Relaxed structures from a DFT study of Co on Hf's site in HfO2 (Pca21)

They can include metastable forms and reference structures, such as a clean host or a free molecule. Learned potentials proposed many of the starting structures, and made any amorphous part.

A periodic cell (CoHf31O64, charge +3), relaxed in r2SCAN with forces of up to 0.29 eV/Å left:
96
Lattice="10.4923 0 0 5.2462 -10.0601 0 5.2462 0 -10.1175" pbc="T T T"
Hf 15.899 -8.858 -10.096
Hf 13.318 -6.065 -10.072
Hf 10.653 -3.875 -10.112
Hf 15.894 -3.823 -10.112
Hf 8.066 -1.221 -10.092
Hf 18.383 -6.153 -10.024
Co 11.01 -9.076 -9.748
O 20.072 -9.923 -9.041
O 14.61 -9.887 -8.847
O 11.878 -5.219 -8.823
O 17.122 -5.185 -8.811
O 9.256 -4.828 -8.838
O 14.497 -4.815 -8.846
O 6.768 -0.213 -8.756
O 12.012 -0.099 -8.833
O 16.473 -7.789 -8.356
O 8.664 -7.252 -8.4
O 13.809 -7.211 -8.352
O 11.224 -2.822 -8.368
O 11.222 -7.974 -8.31
O 5.968 -2.851 -8.313
O 8.598 -2.163 -8.301
O 13.838 -2.118 -8.279
Hf 10.315 -6.164 -7.571
Hf 5.123 -1.199 -7.558
Hf 10.36 -1.179 -7.561
Hf 13.029 -8.88 -7.502
Hf 18.18 -8.818 -7.545
Hf 15.54 -6.172 -7.54
Hf 7.705 -3.82 -7.547
Hf 12.926 -3.804 -7.55
O 9.084 -9.861 -6.412
O 14.347 -9.887 -6.313
O 6.437 -5.203 -6.31
O 11.681 -5.192 -6.298
O 9.071 -4.867 -6.326
O 14.298 -4.831 -6.308
O 6.472 -0.174 -6.293
O 11.701 -0.169 -6.291
O 7.129 -7.856 -5.819
O 12.384 -7.85 -5.796
O 9.749 -7.226 -5.835
O 14.989 -7.22 -5.808
O 7.141 -2.842 -5.78
O 12.375 -2.827 -5.789
O 4.519 -2.152 -5.762
O 9.766 -2.197 -5.808
Hf 10.655 -8.884 -5.066
Hf 8.028 -6.199 -5.053
Hf 5.403 -3.829 -5.053
Hf 13.272 -1.164 -5.073
Hf 15.885 -8.884 -5.048
Hf 13.267 -6.182 -5.027
Hf 10.652 -3.834 -5.007
Hf 8.037 -1.168 -5.043
O 9.237 -9.854 -3.821
O 14.521 -9.867 -3.821
O 6.643 -5.206 -3.798
O 11.911 -5.217 -3.757
O 9.272 -4.872 -3.792
O 14.529 -4.822 -3.781
O 6.629 -0.2 -3.781
O 11.889 -0.215 -3.728
O 6.002 -7.857 -3.328
O 11.175 -7.862 -3.285
O 8.548 -7.227 -3.26
O 5.954 -2.841 -3.252
O 3.308 -2.188 -3.273
O 8.605 -2.204 -3.287
O 13.882 -7.224 -3.231
O 11.196 -2.862 -3.207
Hf 7.677 -8.922 -2.58
Hf 5.132 -6.172 -2.622
Hf 12.916 -8.898 -2.538
Hf 10.296 -6.206 -2.526
Hf 12.931 -3.861 -2.502
Hf 7.693 -3.845 -2.534
Hf 5.044 -1.17 -2.538
Hf 10.26 -1.128 -2.471
O 14.095 -10.058 -1.399
O 8.949 -9.881 -1.254
O 6.468 -5.224 -1.266
O 9.082 -4.804 -1.256
O 11.648 -5.224 -1.225
O 3.839 -5.109 -1.234
O 6.308 -0.155 -1.235
O 1.101 -0.099 -1.081
O 9.625 -7.254 -0.756
O 4.493 -2.252 -0.778
O 6.825 -7.767 -0.669
O 12.456 -7.847 -0.744
O 5.352 -7.595 -0.744
O 1.918 -2.876 -0.715
O 7.146 -2.859 -0.741
O 9.772 -2.181 -0.71
Hf 8.005 -1.186 -0.009

A periodic cell (CoHf31O64, charge +3), relaxed in r2SCAN with forces of up to 0.81 eV/Å left:
96
Lattice="10.4923 0 0 5.2462 -10.0601 0 5.2462 0 -10.1175" pbc="T T T"
Hf 15.945 -8.89 -10.079
Hf 13.262 -6.216 -10.094
Hf 18.488 -6.223 -10.115
Hf 8.073 -1.203 -10.106
O 10.471 -8.961 -9.168
O 17.126 -5.271 -8.859
O 14.472 -4.835 -8.854
O 14.631 -9.933 -8.806
O 11.856 -5.251 -8.827
O 9.256 -4.851 -8.845
O 12.155 -0.041 -8.836
O 6.784 -0.418 -8.677
O 11.272 -2.789 -8.389
O 11.158 -8.046 -8.324
O 16.404 -7.855 -8.263
O 8.606 -7.255 -8.346
O 13.771 -7.234 -8.295
O 5.936 -2.975 -8.305
O 8.615 -2.231 -8.315
O 13.925 -2.051 -8.332
Hf 15.512 -6.185 -7.566
Hf 10.274 -6.144 -7.558
Hf 7.676 -3.905 -7.594
Hf 12.942 -3.828 -7.599
Hf 13.038 -8.97 -7.542
Hf 10.347 -1.226 -7.504
Hf 18.087 -8.752 -7.417
Hf 5.216 -1.356 -7.395
O 9.09 -9.924 -6.548
O 6.464 -5.246 -6.316
O 11.686 -5.169 -6.336
O 9.084 -4.856 -6.332
O 14.305 -4.83 -6.322
O 11.643 -0.142 -6.27
O 14.31 -9.888 -6.238
O 6.474 -0.168 -6.239
O 12.351 -7.828 -5.892
O 7.085 -2.81 -5.863
O 9.713 -7.239 -5.837
O 12.373 -2.798 -5.844
O 9.744 -2.199 -5.771
O 15.016 -7.207 -5.745
O 4.519 -2.199 -5.705
O 7.098 -7.895 -5.605
Hf 10.679 -8.856 -5.055
Hf 13.254 -6.201 -5.059
Hf 13.257 -1.147 -5.069
Hf 8.046 -6.186 -5.021
Hf 5.407 -3.908 -5.033
Hf 10.664 -3.859 -5.032
Hf 8.009 -1.208 -4.985
Hf 15.825 -8.902 -4.949
O 9.273 -9.866 -3.869
O 6.619 -5.263 -3.786
O 11.892 -5.207 -3.797
O 9.265 -4.859 -3.795
O 14.49 -4.825 -3.797
O 11.909 -0.19 -3.755
O 14.505 -9.918 -3.704
O 6.647 -0.183 -3.749
O 11.2 -7.872 -3.288
O 13.816 -7.234 -3.294
O 5.962 -2.878 -3.269
O 11.193 -2.852 -3.261
O 3.307 -2.156 -3.264
O 8.556 -7.208 -3.245
O 8.566 -2.209 -3.223
O 5.85 -8.019 -2.951
Hf 5.064 -1.193 -2.55
Hf 7.761 -8.911 -2.527
Hf 12.924 -8.888 -2.488
Hf 5.031 -6.16 -2.538
Hf 10.313 -6.216 -2.501
Hf 7.685 -3.896 -2.515
Hf 12.932 -3.838 -2.53
Hf 10.31 -1.222 -2.476
O 9.076 -9.901 -1.268
O 6.435 -5.23 -1.259
O 11.679 -5.204 -1.267
O 3.806 -4.87 -1.264
O 9.059 -4.873 -1.258
O 6.435 -0.221 -1.232
O 1.168 -0.144 -1.209
O 14.31 -9.822 -1.122
O 12.35 -7.849 -0.757
O 4.522 -7.163 -0.78
O 4.522 -2.222 -0.761
Co 5.444 -8.705 -0.748
O 7.12 -7.913 -0.697
O 9.729 -7.251 -0.716
O 7.141 -2.894 -0.733
O 1.871 -2.82 -0.737
O 9.749 -2.198 -0.726
Hf 5.39 -3.882 -0.011
Hf 10.635 -3.884 -0.009
Hf 7.99 -1.254 -0.024

A periodic cell (CoHf31O64, charge +2, atomic moments summing to 1 μB), relaxed in r2SCAN with forces of up to 0.29 eV/Å left:
96
Lattice="10.4923 0 0 5.2462 -10.0601 0 5.2462 0 -10.1175" pbc="T T T"
Hf 15.908 -8.862 -10.098
Hf 13.321 -6.061 -10.064
Hf 10.658 -3.872 -10.112
Hf 15.892 -3.817 -10.113
Hf 8.065 -1.211 -10.11
Hf 18.382 -6.145 -10.019
Co 10.976 -9.067 -9.767
O 20.028 -9.924 -9.002
O 14.6 -9.885 -8.858
O 11.878 -5.217 -8.823
O 17.119 -5.176 -8.808
O 9.259 -4.823 -8.839
O 14.501 -4.815 -8.843
O 6.748 -0.205 -8.778
O 12.008 -0.106 -8.838
O 16.473 -7.8 -8.354
O 8.64 -7.226 -8.399
O 11.214 -2.825 -8.359
O 11.211 -7.983 -8.281
O 13.814 -7.202 -8.342
O 5.964 -2.843 -8.312
O 8.584 -2.152 -8.305
O 13.829 -2.132 -8.276
Hf 18.201 -8.82 -7.56
Hf 10.308 -6.189 -7.572
Hf 5.105 -1.188 -7.562
Hf 10.351 -1.175 -7.567
Hf 13.016 -8.863 -7.507
Hf 15.544 -6.181 -7.541
Hf 7.705 -3.817 -7.545
Hf 12.92 -3.812 -7.547
O 9.076 -9.869 -6.387
O 14.343 -9.884 -6.322
O 6.433 -5.202 -6.306
O 11.673 -5.199 -6.297
O 9.062 -4.868 -6.323
O 14.295 -4.836 -6.307
O 6.471 -0.178 -6.301
O 11.703 -0.174 -6.302
O 7.138 -7.859 -5.826
O 12.394 -7.86 -5.779
O 9.752 -7.227 -5.817
O 14.997 -7.218 -5.803
O 7.145 -2.842 -5.777
O 12.378 -2.836 -5.782
O 4.52 -2.157 -5.762
O 9.771 -2.196 -5.813
Hf 10.656 -8.885 -5.063
Hf 15.893 -8.888 -5.056
Hf 5.404 -3.827 -5.052
Hf 13.277 -1.171 -5.068
Hf 8.03 -6.205 -5.049
Hf 13.267 -6.185 -5.023
Hf 10.647 -3.838 -5.008
Hf 8.045 -1.169 -5.044
O 9.244 -9.858 -3.816
O 14.528 -9.868 -3.826
O 6.648 -5.203 -3.795
O 11.912 -5.218 -3.759
O 9.274 -4.875 -3.789
O 14.532 -4.825 -3.785
O 6.636 -0.201 -3.785
O 11.89 -0.215 -3.745
O 6.001 -7.862 -3.331
O 11.177 -7.868 -3.277
O 3.312 -2.185 -3.264
O 8.606 -2.205 -3.3
O 8.546 -7.223 -3.244
O 13.883 -7.221 -3.228
O 11.199 -2.868 -3.208
O 5.952 -2.847 -3.248
Hf 7.675 -8.932 -2.585
Hf 5.135 -6.174 -2.627
Hf 12.923 -8.895 -2.542
Hf 10.294 -6.213 -2.526
Hf 12.931 -3.857 -2.507
Hf 7.697 -3.829 -2.532
Hf 5.051 -1.174 -2.539
Hf 10.269 -1.138 -2.471
O 14.113 -10.048 -1.401
O 8.971 -9.876 -1.262
O 6.468 -5.223 -1.266
O 9.076 -4.809 -1.256
O 11.644 -5.223 -1.224
O 3.84 -5.105 -1.236
O 6.324 -0.156 -1.239
O 1.131 -0.102 -1.124
O 4.496 -2.247 -0.774
O 6.808 -7.76 -0.666
O 12.464 -7.845 -0.744
O 5.339 -7.564 -0.739
O 9.631 -7.254 -0.746
O 1.926 -2.882 -0.71
O 7.147 -2.853 -0.736
O 9.774 -2.19 -0.722
Hf 8.028 -1.179 -0.008

A periodic cell (CoHf31O64, charge -1, atomic moments summing to 3.9 μB), relaxed in r2SCAN with forces of up to 0.13 eV/Å left:
96
Lattice="10.4923 0 0 5.2462 -10.0601 0 5.2462 0 -10.1175" pbc="T T T"
Hf 15.897 -8.904 -10.115
Hf 13.276 -6.226 -10.095
Hf 18.517 -6.237 -10.072
Hf 10.66 -3.863 -10.105
Hf 15.907 -3.874 -10.101
Co 10.729 -8.657 -9.919
O 14.524 -9.883 -8.864
O 19.77 -9.839 -8.904
O 6.656 -0.16 -8.858
O 11.897 -0.203 -8.867
O 11.913 -5.225 -8.83
O 17.155 -5.233 -8.831
O 9.283 -4.836 -8.838
O 14.536 -4.85 -8.828
O 16.447 -7.893 -8.308
O 8.564 -7.18 -8.261
O 13.825 -7.214 -8.293
O 11.199 -2.865 -8.311
O 5.951 -2.849 -8.307
O 8.561 -2.171 -8.291
O 13.824 -2.168 -8.297
O 11.199 -7.873 -8.154
Hf 12.94 -8.901 -7.582
Hf 18.207 -8.904 -7.618
Hf 15.564 -6.22 -7.564
Hf 7.687 -3.85 -7.572
Hf 12.948 -3.852 -7.568
Hf 10.313 -1.181 -7.6
Hf 5.074 -1.126 -7.642
Hf 10.303 -6.183 -7.537
O 9.091 -9.867 -6.341
O 14.338 -9.882 -6.34
O 6.436 -5.22 -6.305
O 11.692 -5.216 -6.292
O 14.309 -4.853 -6.302
O 9.058 -4.846 -6.297
O 6.462 -0.206 -6.327
O 11.717 -0.204 -6.348
O 7.173 -7.9 -5.79
O 15.038 -7.211 -5.762
O 7.163 -2.871 -5.766
O 12.408 -2.863 -5.768
O 4.545 -2.175 -5.793
O 9.797 -2.186 -5.793
O 12.432 -7.913 -5.732
O 9.793 -7.196 -5.727
Hf 10.67 -8.9 -5.053
Hf 15.926 -8.91 -5.073
Hf 8.056 -1.186 -5.06
Hf 13.301 -1.178 -5.066
Hf 8.033 -6.231 -5.027
Hf 13.291 -6.219 -5.026
Hf 5.408 -3.848 -5.047
Hf 10.663 -3.85 -5.015
O 9.282 -9.895 -3.802
O 14.535 -9.881 -3.83
O 6.661 -5.232 -3.771
O 11.918 -5.232 -3.769
O 9.29 -4.871 -3.776
O 14.546 -4.866 -3.772
O 6.661 -0.217 -3.797
O 11.901 -0.193 -3.825
O 5.945 -7.9 -3.263
O 3.318 -2.202 -3.262
O 8.583 -2.224 -3.296
O 11.177 -7.909 -3.239
O 8.551 -7.227 -3.216
O 13.821 -7.218 -3.21
O 5.942 -2.872 -3.241
O 11.196 -2.877 -3.217
Hf 7.643 -8.923 -2.482
Hf 12.939 -8.923 -2.529
Hf 5.084 -6.233 -2.521
Hf 10.304 -6.235 -2.512
Hf 7.699 -3.862 -2.517
Hf 12.937 -3.873 -2.495
Hf 5.055 -1.188 -2.526
Hf 10.312 -1.153 -2.488
O 14.19 -10.033 -1.382
O 9.078 -9.877 -1.264
O 1.272 -0.298 -1.31
O 6.397 -0.195 -1.264
O 6.43 -5.248 -1.239
O 11.682 -5.25 -1.244
O 3.823 -4.928 -1.242
O 9.054 -4.866 -1.249
O 7.17 -7.914 -0.679
O 12.424 -7.912 -0.708
O 4.569 -7.314 -0.652
O 9.786 -7.214 -0.702
O 1.936 -2.913 -0.684
O 7.149 -2.868 -0.729
O 4.513 -2.208 -0.736
O 9.783 -2.222 -0.715
Hf 2.751 -1.158 -0.011
Hf 8.047 -1.17 -0.009

A periodic cell (CoHf31O64, charge -5), relaxed in r2SCAN with forces of up to 0.24 eV/Å left:
96
Lattice="10.4923 0 0 5.2462 -10.0601 0 5.2462 0 -10.1175" pbc="T T T"
Hf 15.861 -8.888 -10.102
Hf 13.159 -6.264 -10.094
Hf 10.645 -3.906 -10.106
Hf 15.91 -3.919 -10.1
Hf 13.275 -1.16 -10.081
Hf 18.843 -6.376 -9.964
Co 10.65 -7.463 -9.893
O 14.473 -9.872 -8.854
O 17.152 -5.273 -8.879
O 11.807 -0.237 -8.858
O 19.607 -9.901 -8.78
O 11.953 -5.078 -8.849
O 14.532 -4.865 -8.849
O 9.219 -4.715 -8.789
O 6.673 -0.304 -8.752
O 16.399 -7.951 -8.256
O 13.817 -7.226 -8.326
O 5.927 -2.885 -8.278
O 11.198 -2.832 -8.283
O 8.568 -2.173 -8.252
O 13.846 -2.214 -8.313
O 11.267 -7.832 -8.133
O 8.429 -7.125 -7.976
Hf 18.179 -8.956 -7.581
Hf 12.882 -8.927 -7.613
Hf 10.284 -6.197 -7.614
Hf 15.585 -6.211 -7.632
Hf 7.661 -3.866 -7.602
Hf 12.964 -3.83 -7.569
Hf 10.278 -1.181 -7.596
Hf 5.067 -1.09 -7.647
O 14.314 -9.873 -6.317
O 9.094 -9.85 -6.266
O 6.447 -5.22 -6.341
O 11.702 -5.195 -6.341
O 9.066 -4.811 -6.278
O 14.347 -4.828 -6.339
O 6.432 -0.183 -6.262
O 11.709 -0.211 -6.345
O 12.429 -7.903 -5.753
O 15.052 -7.194 -5.83
O 7.171 -2.838 -5.766
O 4.542 -2.173 -5.787
O 9.811 -2.159 -5.757
O 7.176 -7.929 -5.734
O 9.845 -7.175 -5.673
O 12.42 -2.853 -5.745
Hf 15.913 -8.89 -5.078
Hf 8.063 -6.245 -5.065
Hf 13.284 -6.194 -5.117
Hf 5.436 -3.838 -5.068
Hf 10.709 -8.87 -4.978
Hf 10.665 -3.857 -5.037
Hf 8.051 -1.153 -5.011
Hf 13.321 -1.179 -5.019
O 9.337 -9.917 -3.761
O 14.599 -9.872 -3.794
O 6.718 -5.178 -3.846
O 11.931 -5.213 -3.827
O 9.311 -4.857 -3.769
O 14.546 -4.824 -3.801
O 11.917 -0.17 -3.85
O 6.745 -0.141 -3.729
O 13.799 -7.205 -3.438
O 5.976 -7.854 -3.339
O 8.579 -7.243 -3.264
O 5.956 -2.829 -3.266
O 8.599 -2.222 -3.297
O 11.225 -7.885 -3.159
O 11.206 -2.863 -3.232
O 3.326 -2.189 -3.219
Hf 5.05 -6.233 -2.551
Hf 7.632 -8.918 -2.475
Hf 10.287 -6.219 -2.498
Hf 7.708 -3.862 -2.526
Hf 12.928 -3.886 -2.483
Hf 5.099 -1.169 -2.471
Hf 13.06 -8.774 -2.373
Hf 10.334 -1.155 -2.45
O 1.371 -0.41 -1.374
O 8.918 -0.069 -1.375
O 6.423 -5.151 -1.347
O 11.609 -5.163 -1.347
O 8.996 -4.88 -1.251
O 9.098 -9.859 -1.247
O 14.737 -7.483 -1.227
O 3.842 -4.879 -1.24
O 6.398 -0.15 -1.229
O 7.174 -7.907 -0.82
O 9.767 -7.2 -0.706
O 7.125 -2.832 -0.739
O 9.787 -2.254 -0.701
O 4.524 -2.189 -0.698
O 12.377 -7.903 -0.574
O 1.95 -2.938 -0.643
Hf 2.716 -1.147 0

A periodic cell (CoHf31O64, charge -3, atomic moments summing to 2 μB), relaxed in r2SCAN with forces of up to 0.21 eV/Å left:
96
Lattice="10.4923 0 0 5.2462 -10.0601 0 5.2462 0 -10.1175" pbc="T T T"
Hf 15.914 -3.878 -10.106
Co 11.021 -8.477 -9.748
O 14.504 -9.875 -8.894
O 19.683 -9.881 -8.855
O 9.263 -4.817 -8.859
O 11.852 -0.211 -8.893
O 11.883 -5.237 -8.833
O 17.138 -5.235 -8.848
O 14.52 -4.845 -8.845
O 6.652 -0.228 -8.823
O 16.429 -7.91 -8.302
O 8.546 -7.162 -8.257
O 13.793 -7.202 -8.298
O 5.94 -2.864 -8.3
O 11.197 -2.87 -8.303
O 8.57 -2.179 -8.298
O 13.826 -2.2 -8.297
O 11.131 -7.955 -7.804
Hf 18.22 -8.92 -7.653
Hf 5.071 -1.102 -7.661
Hf 12.901 -8.903 -7.587
Hf 15.564 -6.211 -7.6
Hf 7.68 -3.856 -7.6
Hf 12.945 -3.87 -7.584
Hf 10.299 -1.174 -7.629
Hf 10.293 -6.192 -7.54
O 14.349 -9.889 -6.365
O 11.732 -0.208 -6.388
O 9.103 -9.854 -6.334
O 6.436 -5.223 -6.32
O 11.705 -5.223 -6.294
O 9.064 -4.837 -6.315
O 14.323 -4.845 -6.318
O 6.474 -0.232 -6.302
O 7.187 -7.902 -5.801
O 15.045 -7.201 -5.795
O 7.174 -2.877 -5.77
O 12.419 -2.866 -5.768
O 4.548 -2.173 -5.788
O 9.805 -2.177 -5.797
O 9.798 -7.143 -5.663
O 12.496 -7.952 -5.614
Hf 10.686 -8.868 -5.083
Hf 15.928 -8.907 -5.115
Hf 8.053 -1.177 -5.069
Hf 13.312 -1.171 -5.082
Hf 8.03 -6.221 -5.034
Hf 13.309 -6.21 -5.022
Hf 5.417 -3.853 -5.046
Hf 10.666 -3.848 -5.03
O 14.541 -9.864 -3.851
O 11.892 -0.183 -3.882
O 9.293 -9.884 -3.824
O 6.694 -5.19 -3.785
O 11.921 -5.216 -3.782
O 14.555 -4.864 -3.784
O 9.302 -4.847 -3.784
O 6.666 -0.203 -3.793
O 5.945 -7.88 -3.335
O 3.322 -2.178 -3.265
O 8.585 -2.205 -3.304
O 11.17 -7.909 -3.216
O 8.569 -7.205 -3.244
O 13.815 -7.192 -3.209
O 11.192 -2.858 -3.233
O 5.942 -2.846 -3.246
Hf 7.648 -8.912 -2.537
Hf 12.95 -8.906 -2.532
Hf 10.306 -6.221 -2.52
Hf 12.938 -3.852 -2.506
Hf 7.702 -3.842 -2.515
Hf 5.068 -1.155 -2.534
Hf 10.326 -1.126 -2.485
Hf 5.081 -6.27 -2.448
O 14.19 -10.04 -1.407
O 1.352 -0.339 -1.388
O 9.096 -9.831 -1.288
O 6.438 -5.17 -1.256
O 11.696 -5.233 -1.27
O 9.057 -4.852 -1.264
O 3.825 -4.8 -1.266
O 6.404 -0.175 -1.278
O 7.208 -7.806 -0.891
O 12.416 -7.914 -0.702
O 9.808 -7.172 -0.686
O 4.536 -7.134 -0.71
O 1.929 -2.903 -0.678
O 7.148 -2.833 -0.721
O 4.518 -2.154 -0.726
O 9.793 -2.211 -0.716
Hf 10.643 -8.89 -0.021
Hf 7.996 -6.237 0
Hf 13.343 -6.241 -0.004
Hf 5.394 -3.838 -0.004
Hf 2.731 -1.118 -0.031
Hf 8.066 -1.136 0

A periodic cell (CoHf63O128, charge -1, atomic moments summing to 3.9 μB), relaxed in r2SCAN with forces of up to 0.11 eV/Å left:
192
Lattice="0 10.0601 10.1175 0 10.0601 -10.1175 -10.4923 10.0601 0" pbc="T T T"
O -1.214 10.287 -8.915
O -3.828 14.903 -8.857
O -6.45 15.278 -8.854
O -9.07 19.961 -8.839
O -1.929 12.95 -8.266
O -7.17 17.956 -8.299
Hf -0.17 8.953 -7.652
Hf -2.77 11.225 -7.62
Hf -5.42 13.914 -7.583
Hf -8.047 16.278 -7.579
O -1.4 10.26 -6.346
O -4.046 14.905 -6.327
O -6.668 15.273 -6.322
O -9.279 19.93 -6.322
O -0.702 7.897 -5.786
O -3.321 12.229 -5.776
O -5.949 12.916 -5.773
O -8.571 17.258 -5.765
O -3.338 17.268 -5.789
O -5.957 17.947 -5.78
O -0.698 12.933 -5.746
O -8.56 22.29 -5.743
Hf -2.434 8.889 -5.073
Hf -5.062 11.229 -5.06
Hf -2.453 13.91 -5.052
Hf -10.327 16.281 -5.056
Hf -5.076 16.268 -5.054
Hf -7.702 18.95 -5.06
Hf -10.313 21.297 -5.063
Hf -7.701 13.911 -5.047
O -1.197 5.209 -3.783
O -3.823 9.87 -3.801
O -6.444 10.241 -3.798
O -1.206 10.244 -3.808
O -9.079 14.896 -3.784
O -3.83 14.906 -3.796
O -6.455 15.275 -3.795
O -1.201 15.266 -3.789
O -9.082 19.931 -3.794
O -3.836 19.922 -3.802
O -6.461 20.308 -3.796
O -9.074 24.967 -3.783
O -1.917 7.876 -3.259
O -7.176 17.942 -3.251
O -1.908 17.915 -3.299
O -4.539 12.233 -3.25
O -7.165 12.915 -3.239
O -1.923 12.914 -3.24
O -9.792 17.262 -3.246
O -4.551 17.264 -3.249
O -9.796 22.287 -3.238
O -7.174 22.981 -3.239
Hf -0.162 3.835 -2.523
Hf -2.79 6.194 -2.513
Hf -5.421 8.884 -2.525
Hf -0.177 8.883 -2.532
Hf -8.075 11.228 -2.491
Hf -2.796 11.232 -2.531
Hf -5.425 13.912 -2.522
Hf -0.176 13.916 -2.521
Hf -8.046 16.262 -2.527
Hf -2.792 16.273 -2.528
Hf -5.432 18.946 -2.527
Hf -8.05 21.295 -2.525
O -1.561 20.159 -1.388
O -1.421 5.149 -1.251
O -4.037 9.871 -1.27
O -1.421 10.238 -1.275
O -6.648 10.257 -1.267
O -9.298 14.892 -1.254
O -4.045 14.9 -1.263
O -6.669 15.278 -1.266
O -1.426 15.268 -1.263
O -9.303 19.93 -1.266
O -4.117 19.957 -1.267
O -6.698 20.301 -1.263
O -9.291 24.962 -1.258
O -0.672 2.749 -0.663
O -3.326 7.198 -0.719
O -5.957 7.892 -0.723
O -0.719 7.863 -0.735
O -8.544 12.242 -0.698
O -3.326 12.229 -0.72
O -5.939 12.923 -0.711
O -0.71 12.913 -0.716
O -8.584 17.258 -0.723
O -3.342 17.273 -0.736
O -5.968 17.94 -0.719
O -0.71 17.919 -0.715
O -8.58 22.296 -0.716
O -3.328 22.29 -0.718
O -5.96 22.979 -0.725
O -8.567 27.32 -0.708
Hf -2.457 3.825 0.035
Hf -5.084 6.213 0
Hf -7.736 8.925 -0.004
Hf -2.454 8.885 0
Hf -5.075 11.234 0.003
Hf -7.69 13.917 0.016
Hf -2.454 13.915 0.005
Hf -10.32 16.257 0.013
Hf -5.068 16.267 0.001
Hf -7.708 18.94 0.003
Hf -2.446 18.972 -0.005
Hf -10.322 21.296 0.001
Hf -5.093 21.298 0.004
Hf -7.701 23.982 0.006
Hf -10.318 26.333 0.014
Co -10.206 11.434 0.113
O -1.209 10.244 1.249
O -1.203 5.222 1.269
O -3.83 9.874 1.257
O -6.452 10.254 1.261
O -9.07 14.911 1.273
O -3.82 14.912 1.266
O -6.444 15.287 1.271
O -1.204 15.279 1.271
O -9.079 19.936 1.26
O -3.847 19.933 1.256
O -6.46 20.305 1.262
O -9.072 24.964 1.275
O -4.543 7.206 1.806
O -1.917 7.885 1.801
O -4.536 12.24 1.81
O -7.149 12.928 1.819
O -1.916 12.916 1.813
O -9.782 17.271 1.802
O -4.534 17.269 1.81
O -7.163 17.95 1.813
O -1.908 17.961 1.819
O -9.788 22.294 1.81
O -4.533 22.3 1.803
O -7.159 22.972 1.804
O -9.783 27.342 1.809
O -9.768 12.257 1.91
Hf -2.797 6.205 2.533
Hf -5.427 8.888 2.527
Hf -0.174 8.889 2.525
Hf -8.044 11.242 2.532
Hf -2.799 11.233 2.531
Hf -5.412 13.924 2.538
Hf -0.17 13.917 2.539
Hf -8.04 16.272 2.544
Hf -2.786 16.28 2.536
Hf -5.414 18.95 2.532
Hf -8.041 21.295 2.53
Hf -0.175 3.867 2.56
O -1.427 5.226 3.805
O -4.042 9.879 3.784
O -6.658 10.249 3.794
O -1.413 10.246 3.771
O -9.285 14.918 3.809
O -4.036 14.907 3.8
O -6.661 15.282 3.797
O -1.421 15.278 3.802
O -9.281 19.933 3.786
O -4.023 19.93 3.782
O -6.655 20.312 3.788
O -9.297 24.971 3.801
O -0.704 7.885 4.316
O -3.326 12.233 4.342
O -5.948 12.922 4.343
O -0.707 12.916 4.343
O -8.573 17.273 4.347
O -3.326 17.267 4.342
O -5.945 17.948 4.341
O -8.572 22.3 4.324
Hf -2.442 8.884 5.059
Hf -5.077 11.232 5.061
Hf -7.694 13.923 5.074
Hf -2.447 13.912 5.071
Hf -10.324 16.284 5.087
Hf -5.068 16.268 5.066
Hf -7.691 18.958 5.068
Hf -10.316 21.288 5.055
O -1.202 10.252 6.284
O -3.82 14.906 6.328
O -6.446 15.277 6.324
O -9.075 19.941 6.316
O -9.781 22.301 6.849
O -4.557 12.24 6.857
O -1.913 12.913 6.888
O -9.788 17.271 6.882
O -4.534 17.257 6.877
O -7.159 17.945 6.864
Hf -0.181 8.929 7.638
Hf -2.804 11.215 7.586
Hf -5.42 13.916 7.593
Hf -8.051 16.278 7.603
O -4.052 14.905 8.853
O -6.669 15.278 8.854
O -9.272 19.929 8.856
